Computed values

Ca3Y [Cmmm]
functional: optB88-vdW
remark: doubtful: it includes the strain energy of another functional's geometry
energy relative to the P4/nmm structure: 53.92 meV/atom

NiCr2TiO6 [R3]
functional: r2SCAN meta-GGA
elastic Debye temperature: 697.8 K

NbMo [Cmmm]
functional: DFT (PBEsol)
volume: 16 Å³/atom

KCd2Hg2As3 [R-3m]
functional: SCAN+rVV10
remark: doubtful: it includes the strain energy of another functional's geometry
formation energy: -0.2 eV/atom

Sr3NiNb2O9 [P-3m1]
functional: MACE-MPA-0 (machine-learned potential)
remark: without LO-TO splitting
highest zone-center phonon frequency: 797 cm-1

Heusler-type trimanganese silicide, +0.5% biaxial strain in the (001) plane
functional: MS-PBEl
net magnetic moment: 0.7 μB/atom

La3Al15Zr5O37 [Cc]
functional: r2SCAN meta-GGA
remark: doubtful: the cell isn't fully relaxed
formation energy: -3.3 eV/atom

Cu3 Mo3 Rh2 [R32, No. 155]
functional: SCAN
remark: doubtful: it includes the strain energy of another functional's geometry
formation energy: 0.2 eV/atom

Au3 Ba1 Sr1 [Amm2, No. 38], at 6 GPa
functional: r2SCAN meta-GGA
longest distance from Au to its first shell of neighbours: 3.338 Å
change in volume: -10.49 %

B1 Ga2 N3 [Imm2, No. 44], at 10 GPa
functional: GAM
volume: 9 Å³/atom

Hf2MnIr2NiAl2 [P-4m2]
functional: PET-OMat-S (machine-learned potential)
elastic constant C44: 80.12 GPa
Poisson's ratio (Hill average): 0.326
longitudinal speed of sound in a polycrystal: 4.706 km/s
transverse speed of sound in a polycrystal: 2.391 km/s
elastic Debye temperature: 323.7 K

Au1 Ca1 In3 [I4mm, No. 107]
functional: SOGGA
volume: 24 Å³/atom

ordered Sn0.75Si0.25O2 [I-42m, No. 121]
functional: DFT (PBEsol)
mean electron effective mass: 0.17 m_e

Al3 C1 N5 Ti3 [P3m1, No. 156]
functional: r2SCAN meta-GGA
density of states within about 0.4 eV of the Fermi level: 0.188 states/eV per atom

Co2 Ni2 Pt3 [I4mm, No. 107]
functional: r2SCAN meta-GGA
remark: doubtful
density of states within about 0.2 eV of the Fermi level: 0.920 states/eV per atom

SiC (carborundum) [P-4m2, No. 115], -1% biaxial strain in the (001) plane
functional: N12
density of states within about 0.2 eV of the Fermi level: 0.174 states/eV per atom
energy relative to the unstrained cell: 2.528 meV/atom
mean in-plane stress, positive in tension: -3.860 GPa

ordered Al4.5In1.5N [P-3m1, No. 164]
functional: DFT (PBEsol)
volume: 17 Å³/atom

Ga2 La1 Zn4 [Cmmm, No. 65], at 10 GPa
functional: r2SCAN meta-GGA
volume: 16 Å³/atom

CO2 [Pbcn]
functional: HSE06+D3
remark: without LO-TO splitting
highest zone-center phonon frequency: 2461 cm-1
experiment: CO2 (alpha-CO2 (cubic), Pa-3): highest zone-centre phonon = 2344 cm⁻¹ (film, 65 K, infrared transmission spectroscopy)

Sn1 Ti3 [Pm-3m, No. 221]
functional: OFR2
remark: doubtful
mean Fermi velocity: 1.849 10⁵ m/s

Al1 B1 Mn1 [C2/m, No. 12]
functional: v2-sregTM
remark: doubtful: the gap is so narrow that the bands may be crossed or inverted
theoretical band gap: 0.0 eV

ordered Mg0.25Hg0.75S [R3m, No. 160]
functional: SevenNet-0 (machine-learned potential)
formation energy: -0.4 eV/atom

C10H4Br4N2 [Cc]
functional: HSE06+D3(BJ)
remark: doubtful: the cell isn't fully relaxed
theoretical smallest direct gap: 4.308 eV

AlB2-type CrB2 [P6/mmm], +1% uniaxial strain along [0001]
functional: DFT (PBEsol)
lattice constant a: 2.982 Å
lattice constant c: 2.913 Å
density: 5.449 g/cm³
mean distance to the nearest neighbour: 1.900 Å
shortest distance from B to its first shell of neighbours: 1.722 Å
longest distance from B to its first shell of neighbours: 1.722 Å
experiment: unstrained CrB2 (P6/mmm): density = 5.15 g/cm³; unstrained CrB2 (hexagonal, P6/mmm): a = 2.969 Å